r2SCAN run on benitoite-type BaTiSi3O9 finished: pressure shift rate of the highest-frequency vibrational mode = 7.1 cm-1/GPa, Grüneisen parameter of the highest-frequency mode = 0.75, minimum of −∂ln ω_i/∂ln V over modes with ω_i ≥ 50 cm-1 = -1.4, bulk modulus = 120 GPa [expt.: bulk modulus 117.9 GPa (benitoite, low-pressure hexagonal, single crystal, single-crystal X-ray diffraction compression)]
r2SCAN+SOC run on AgCO2 [P21/c], holes finished: maximum PF/τ at 300 K = 29 ×10¹⁰ W/(m K² s), maximum PF/τ at 600 K = 39 ×10¹⁰ W/(m K² s), maximum PF/τ at 900 K = 39 ×10¹⁰ W/(m K² s)
r2SCAN+U run on Ba3Mn2ZrO9 [No. 194], T = 600 K finished: a-axis phonon thermal conductivity κ_ph = 3.0 W m⁻¹ K⁻¹, lattice thermal conductivity κ_l in the b direction = 3.0 W m⁻¹ K⁻¹, c-axis phonon thermal conductivity k_ph = 3.3 W m⁻¹ K⁻¹
HSE06+SOC run on YScN2 [R-3m], holes finished: Seebeck coefficient (1e+18 cm⁻³ doping, 600 K) = 591 μV/K, Seebeck coefficient (1e+19 cm⁻³ doping, 600 K) = 395 μV/K, Seebeck coefficient (1e+20 cm⁻³ doping, 600 K) = 211 μV/K, Seebeck coefficient (1e+21 cm⁻³ doping, 600 K) = 72 μV/K